DFT results

When Co2 Ni3 in I4/mmm is calculated with DFT (PBEsol), the V/N is 10.4 A^3/atom.
We ran BEEF-vdW on Rh3Al4 in C2/m and found that its calculated energy band gap is 0.00 eV.
When S substituting for Sb (site 5 of 5) in InGa7As3Sb5 in Pm (1 in 10) is calculated with HSE06 hybrid DFT, the calculated occupied-unoccupied gap is 0.000 eV.
We ran DFT (PBEsol) on Hf_Sb in enargite-type Cu3SbS4 (1 out of 4) and found that its substitution energy is -3.45 eV.
When Al2 Te5 in I4/m is calculated with HSE06 hybrid DFT, the elastic tensor component C44 is 15.52 GPa, the Poisson's ratio from the Hill-averaged bulk and shear moduli is 0.091, the longitudinal sound speed in the polycrystalline material is 2.732 km s⁻¹, the speed of sound (shear waves, polycrystal) is 1.832 km s⁻¹ and the θD^el is 186.3 K.
We ran optB88-vdW on Cu2 In1 Mg1 in P6_3/mmc and found that its electronic density of states near the Fermi level (within about 0.4 eV) is 0.285 states/eV per atom.
We ran r2SCAN meta-GGA on a (010) film of Ir2 Mn1 Te6 (thickness: approx. 8 Å, indexing: ordered cell, substitution: Ru for outermost Ir) and found that its net magnetization is 0.31 Bohr magnetons per atom.
We ran r2SCAN meta-GGA on Pt_Ir in Fe1 Ir3 in Pm-3m (Pt doping level: 4.17%) and found that its electronic density of states near the Fermi level (within about 0.4 eV) is 0.840 states/eV per atom and its electron spin polarization in an energy window around EF is 21.92 %.
We ran HSE06 hybrid DFT on N1 Nb3(100) surface in Pnma (slab thickness = 8.2 Å) and found that its E_vac − EF is 3.58 eV.
We ran AM05 on Li4AgCu in Amm2 and found that its calculated energy band gap is 0.00 eV.
When Au1 Cu2 Sn3(11-20) surface in R-3 (slab thickness = 3.6 Å) is calculated with DFT (PBEsol), the E_vac − EF is 4.38 eV.
We ran DFT-LDA on cobalt phosphoselenide(001) surface in P2_13 (slab thickness = 11.0 Å) and found that its IP is 5.13 eV.
When ordered In0.2Al0.8P0.6Sb0.4 in R3m is calculated with PET-OMAD-S (machine-learned potential), the G_VRH is 28.73 GPa, the E_VRH is 74.93 GPa, the elastic tensor component C11 is 105.1 GPa, the elastic tensor component C12 is 44.41 GPa, the elastic tensor component C13 is 38.28 GPa and the elastic tensor component C33 is 121.8 GPa.
When the (110) surface of OsAl in Pm-3m (8.5 Å film) is calculated with DFT-LDA, the electronic density of states near the Fermi level (within about 0.2 eV) is 0.880 states/eV per atom.
When Co5 Ir3 Rh1 in Imm2 is calculated with DFT (PBEsol) (remark: doubtful), the V/N is 11.9 A^3/atom.
When Ga1 Mg1 Ru1(100) surface in Amm2 (slab thickness = 14.7 Å) is calculated with r²SCAN+SOC (remark: doubtful: it includes the strain energy of another functional's geometry), the E_surf is 1.37 J m-2.
When Sb2 Sc6 W1(10-10) surface in P-62m (slab thickness = 6.5 Å) is calculated with DFT (PBEsol) (remark: doubtful), the E_vac − EF is 3.25 eV.
When C4 Hf2 Ti1 W1(11-20) surface in R3m (slab thickness = 6.3 Å) is calculated with r2SCAN meta-GGA, the E_vac − EF is 3.52 eV.
When NiZnAs in F-43m is calculated with MS-PBEl, the electronic density of states near the Fermi level (within about 0.4 eV) is 0.410 states/eV per atom.
We ran HSE12s on Ag1 Co1 Mo6 in Pm-3 and found that its electronic density of states near the Fermi level (within about 0.4 eV) is 0.533 states/eV per atom, its electron spin polarization in an energy window around EF is 3.58 % and its highest spin magnetic moment among all atomic sites is 2.599 Bohr magnetons.
We ran DFT (PBEsol) on Fe substituting for Co in BaCo2F6 in P-31m (1 in 6) and found that its total spin magnetic moment of the cell is 19 Bohr magnetons and its highest spin magnetic moment among all atomic sites is 3.711 Bohr magnetons.
When ordered Rb0.5Na0.5MgP in P4mm is calculated with DFT (PBEsol), the bulk modulus B0 is 25 GPa.
We ran HSE06 hybrid DFT on Mo5 Nb1 Ti1(100) surface in Fmm2 (slab thickness = 7.9 Å) and found that its calculated energy band gap is 0.00 eV.
We ran r²SCAN-L on Cr1 Mn1 V3(001) surface in Cmcm (slab thickness = 6.1 Å) and found that its E_vac − EF is 4.74 eV.
When Ge_Si in La1 Mg1 Rh1 Si2 in I-4m2 (1 out of 10) is calculated with HSE06 hybrid DFT, the electronic density of states near the Fermi level (within about 0.4 eV) is 0.336 states/eV per atom.
Experiment gives Nb1 Rh1 (P4/mmm) a volume of 15.38 Å³/atom (diffraction). We ran DFT (PBEsol) on Nb1 Rh1 in P2/m and found that its V/N is 15.4 A^3/atom.
We ran HSE06 hybrid DFT on Cd1 Cu2 Ge1 S1 Se3(010) surface in Cm (slab thickness = 16.0 Å) and found that its calculated energy band gap is 1.51 eV.
When Cl_Se in Cu2 Hg1 S2 Se2 Sn1 in Fmm2 (Cl doping level: 12.5%) is calculated with HSE06 hybrid DFT, the calculated largest spacing between adjacent energy levels near the Fermi level is 0.317 eV, the calculated occupied-unoccupied gap is 0.317 eV, the total spin magnetic moment of the cell is 0.999 Bohr magnetons and the highest spin magnetic moment among all atomic sites is 0.211 Bohr magnetons.
We ran r2SCAN meta-GGA on the (100) surface of AgCuS in Pnma (7.9 Å film) and found that its IP is 3.46 eV.
We ran r2SCAN meta-GGA on Ag1 Ca3 Ga3 Sn2 in P-62m and found that its electronic density of states near the Fermi level (within about 0.2 eV) is 0.228 states/eV per atom.
We ran r2SCAN meta-GGA on C1 N4 Nb4 Ta1(110) surface in I4mm (slab thickness = 4.4 Å) and found that its E_surf is 1.34 J m-2.
When Al2 Mg1 S2 Se2 in C2 is calculated with HSE06 hybrid DFT, the theoretical density is 3.027 g/cc, the average nearest-neighbor distance ⟨dNN⟩ is 2.333 angstrom, the lattice parameter a is 12.77 angstrom, the cell length b is 5.281 angstrom, the unit-cell edge length c is 5.332 angstrom and the β angle of the conventional unit cell is 113.6 °.